{"formula": "B2Fe5Si", "sg": "I4/mcm", "xc": "DFT (PBEsol)", "mass density [g/cm^3]": 7.291, "mean nearest-neighbour (NN) spacing [Å]": 2.084, "lattice parameter a [Å]": 5.445, "c lattice constant [Å]": 10.11, "mean first-shell distance ⟨R⟩ for the Fe site [Å]": 2.327, "experimental value": "a = 5.541, c = 10.339 Å (tetragonal Cr5B3 type, 20 K, powder XRD)"}
{"formula": "As2GaIn2N", "sg": "P3m1", "xc": "DFT (PBE)", "mass density [g/cm^3]": 5.560, "mean nearest-neighbour (NN) spacing [Å]": 2.374, "lattice parameter a [Å]": 4.004, "c lattice constant [Å]": 19.93, "average distance from the N site to its 4 nearest neighbors [Å]": 2.294}
{"formula": "barium zirconium lead oxide (Ba2ZrPbO6)", "sg": "P4/mmm", "case": "P4/mmm order with 67% unlike pairs", "xc": "DFT (PBE)", "mass density [g/cm^3]": 7.052, "mean nearest-neighbour (NN) spacing [Å]": 2.296}
{"formula": "zinc manganese telluride (ZnMn2Te3)", "sg": "P-3m1", "xc": "DFT (PBE)", "mass density [g/cm^3]": 6.445, "mean nearest-neighbour (NN) spacing [Å]": 2.875, "lattice parameter a [Å]": 4.111, "c lattice constant [Å]": 19.64, "average distance from the Zn site to its 8 nearest neighbors [Å]": 3.001}
{"formula": "neodymium hexaboride (NdB6)", "sg": "Pm-3m", "xc": "DFT (PBEsol)", "mass density [g/cm^3]": 5.017, "mean nearest-neighbour (NN) spacing [Å]": 1.835, "lattice parameter a [Å]": 4.106, "average distance from the Nd site to its 24 nearest neighbors [Å]": 3.016, "experimental value": "density 4.93 g/cm³ (cubic, 298 K), a = 4.128 Å (cubic)"}
{"formula": "AlC4SiZr6", "sg": "P-6m2", "xc": "DFT (PBEsol)", "mass density [g/cm^3]": 5.906, "mean nearest-neighbour (NN) spacing [Å]": 2.385, "lattice parameter a [Å]": 3.311, "c lattice constant [Å]": 19.26, "mean first-shell distance ⟨R⟩ for the Zr site [Å]": 2.310}
{"formula": "Hf5CN4", "sg": "R-3m", "xc": "DFT (PBE)", "mass density [g/cm^3]": 13.46, "mean nearest-neighbour (NN) spacing [Å]": 2.268, "lattice parameter a [Å]": 3.227, "c lattice constant [Å]": 39.41, "average distance from the Hf site to its 6 nearest neighbors [Å]": 2.280}
{"formula": "MoSnSe4", "sg": "P-6m2", "xc": "rev-vdW-DF2", "mass density [g/cm^3]": 6.393, "mean nearest-neighbour (NN) spacing [Å]": 2.658, "lattice parameter a [Å]": 3.521, "c lattice constant [Å]": 12.84, "average distance from the Sn site to its 6 nearest neighbors [Å]": 2.726}
{"formula": "tantalum chromium nitride (TaCrN2)", "sg": "P-6m2", "xc": "DFT (PBEsol)", "mass density [g/cm^3]": 11.51, "mean nearest-neighbour (NN) spacing [Å]": 2.098, "lattice parameter a [Å]": 2.835, "c lattice constant [Å]": 5.408, "average distance from the Cr site to its 6 nearest neighbors [Å]": 2.072}
{"formula": "intermetallic LiAl3", "sg": "P63/mmc", "xc": "DFT (r2SCAN)", "mass density [g/cm^3]": 2.287, "mean nearest-neighbour (NN) spacing [Å]": 2.814, "lattice parameter a [Å]": 5.642, "c lattice constant [Å]": 4.629, "average distance from the Al site to its 12 nearest neighbors [Å]": 2.825}
{"formula": "ordered Mg0.75Cd0.25Te", "sg": "P-43m", "xc": "DFT (PBEsol)", "mass density [g/cm^3]": 4.318, "mean nearest-neighbour (NN) spacing [Å]": 2.787, "lattice parameter a [Å]": 6.444, "average distance from the Mg site to its 4 nearest neighbors [Å]": 2.785}
{"formula": "BaCaO6SnTi", "sg": "I-4", "xc": "DFT (PBEsol)", "mass density [g/cm^3]": 5.806, "mean nearest-neighbour (NN) spacing [Å]": 2.097, "lattice parameter a [Å]": 5.588, "c lattice constant [Å]": 8.061, "average distance from the Ca site to its 12 nearest neighbors [Å]": 2.816}